DFT results

Compound; Space group; Case; Functional; Computed smallest direct gap [eV]; measured
tetragonal SnGe2; I-4m2, tetragonal; (100) surface plane, 6.3 Å film, hydrogen-capped; HSE; 1.365; -
SnGeS3; P21/c; sheet, 2 layers; sX-LDA; 2.005; bulk SnGeS3 (P21/c): band gap = 2.23 eV
orthorhombic BeHgS2; Pmn21, orthorhombic; (010) surface plane, 22.9 Å film; HISS; 2.432; -
orthorhombic Y2Te3; Fddd, orthorhombic; -; GGA-PBEsol; 0.359; -
CaGeSeO6; P312; (11-20) surface, 7.3 Å film; MS0; 2.802; -
orthorhombic CsPbBr3; Cmcm, orthorhombic; -; HSE; 3.709; -
monoclinic CsH2N; P21/m, monoclinic; -; HSE; 3.213; -
K2NaNbSe4; I-42m; -; TPSS; 1.688; -